Calculated properties

Q: What does r²SCAN give for zincblende GaBi (uniaxial strain ∥ [001]: -1.6%)?
A: The E(ε) − E(0) is 1.054 meV atom⁻¹ and the uniaxial stress σ (positive in tension) is -0.664 GPa.

Q: What does MACE-MPA-0 (machine-learned potential) give for Cd<sub>4</sub>SbB<sub>3</sub>O<sub>10</sub> in Cm (remark: without LO-TO splitting)?
A: The ω<sub>max</sub>(Γ) is 1292 1/cm.

Q: What does GGA-PBEsol give for Cd2SeTe in R3m?
A: The volume is 30.9 A^3/atom.

Q: What does PW91 give for SrGa<sub>2</sub>H<sub>2</sub> in P-3m1?
A: The D(E) averaged from about 0.2 eV below to about 0.2 eV above E<sub>F</sub> is 0.046 states/eV per atom.

Q: What does GGA-PBEsol give for baddeleyite TiO<sub>2</sub>?
A: The lowest zone-center optical phonon frequency (negative if imaginary) is 136.2 1/cm, the direction-averaged optical dielectric constant is 7.721 and the long-wavelength refractive index n<sub>∞</sub> averaged over polarisation directions is 2.779.
Measurements on TiO2 (anatase, I41/amd) find a refractive index of 2.52 (powder, pigment). Measurements on TiO2 (rutile, P42/mnm) find an electronic permittivity of 7.3 (square of refractive index).

Q: What does RPBE give for rutile SnO2 in P42/mnm (-3% biaxial strain in the (001) plane)?
A: The volume is 12.4 A^3/atom.
In the lab, unstrained SnO2 (P42/mnm) shows a volume of 11.91 Å³/atom (diffraction).

Task: estimate the GGA-PBEsol result for PbCdCs2I6 in Fm-3m, no. 225.
Answer: electron band mass 0.20 m_e

Task: estimate the PBE+D3(BJ) result for ordered Ga<sub>0.5</sub>Al<sub>0.5</sub>Sb in Pmc2<sub>1</sub> (remark: doubtful: it includes the strain energy of another functional's geometry).
Answer: formation energy -0.07 eV per atom

Task: estimate the GGA-PBE result for TiSiC2 in P3m1 (+2% biaxial strain in the (0001) plane).
Answer: lattice strain perpendicular to the (0001) planes -2.407 %

Q: What does GGA-PBE give for Ga<sub>3</sub>Li in Pm-3m ((111) in-plane biaxial strain of -1.6%)?
A: The volume is 16.7 A^3/atom.

Task: estimate the r²SCAN result for Ga<sub>2</sub>AlAs<sub>2</sub>Sb in P3m1 (uniaxial strain ∥ [11-20]: +1%).
Answer: lowest zone-center optical phonon frequency (negative if imaginary) 50.22 1/cm

Task: estimate the GGA-PBEsol result for Sr<sub>2</sub>HfTiO<sub>6</sub> in P4/mmm (remark: doubtful).
Answer: reciprocal of the direction-averaged inverse hole effective mass 1.335 m_e

Task: estimate the GGA-PBEsol result for KInS<sub>2</sub> in R-3m.
Answer: computed energy gap 1.95 eV

Task: estimate the GGA-PBE result for Ti in P6/mmm (+0.5% uniaxial strain along [11-20]) (remark: without LO-TO splitting).
Answer: ω<sub>max</sub>(Γ) 218 1/cm

Q: What does PET-OMat-S (machine-learned potential) give for In<sub>2</sub>GaAs<sub>2</sub>Sb in Imm2?
A: The lowest zone-center optical phonon frequency (negative if imaginary) is 52.57 1/cm.

Q: What does GGA-PBEsol give for CsYCdSe<sub>3</sub> in Cmcm (+3.6% [010]/[001] shear strain)?
A: The mean nearest-neighbour distance is 2.815 Å, the shortest Cd–X distance (X in the first shell) is 2.586 Å and the maximum first-shell bond length around cadmium is 2.659 Å.

Task: estimate the GGA-PBE result for AlIn2GaN2As2 in P2.
Answer: a-axis length 5.308 Å, lattice constant b 5.350 Å, c lattice constant 5.398 Å, theoretical density 5.461 g/cc, mean nearest-neighbour distance 2.183 Å and β (conventional cell) 90.85 °

Q: What does GGA-PBEsol give for LuSc<sub>5</sub>Ta<sub>2</sub>O<sub>14</sub> in C2 (+3.6% biaxial (001) strain at constant perpendicular cell length) (remark: doubtful)?
A: The reciprocal of the direction-averaged inverse hole effective mass is 1.880 m_e.

Q: What does GGA-PBEsol give for ordered Mg<sub>0.875</sub>Zn<sub>0.125</sub>O in P2/m (+1.2% [100]/[010] shear strain)?
A: The reciprocal of the direction-averaged inverse hole effective mass is 2.314 m_e, the E(ε) − E(0) is 0.515 meV atom⁻¹ and the shear stress σ<sub>s</sub> is 1.468 GPa.

Task: estimate the SCAN result for a 2D slab of MoSe<sub>2</sub> (+2% in-plane uniaxial strain perpendicular to the shortest lattice vector) (remark: without LO-TO splitting).
Answer: ω<sub>max</sub>(Γ) 356 1/cm

Q: What does r²SCAN give for monoclinic Fe<sub>3</sub>Se<sub>4</sub> (ferromagnetic (010) planes stacked antiferromagnetically)?
A: The net magnetic moment μ is 0.00 Bohr magnetons per atom.
In experiments on Fe3Se4 (C2/m), the saturation moment per atom is 0.1286 μB (powder, experimental value quoted from Lambert-Andron 1969).

Task: estimate the PET-OMat-S (machine-learned potential) result for L12 Fe<sub>3</sub>Pt in Pm-3m.
Answer: incompressibility 133 GPa

Task: estimate the GGA-PBEsol result for MgSnPbBr<sub>6</sub> in P312 (at 4 GPa) (remark: without LO-TO splitting).
Answer: ω<sub>max</sub>(Γ) 261 1/cm

Q: What does GGA-PBEsol give for AuAg<sub>9</sub>InSb in Pm?
A: The formation energy is -0.03 eV per atom.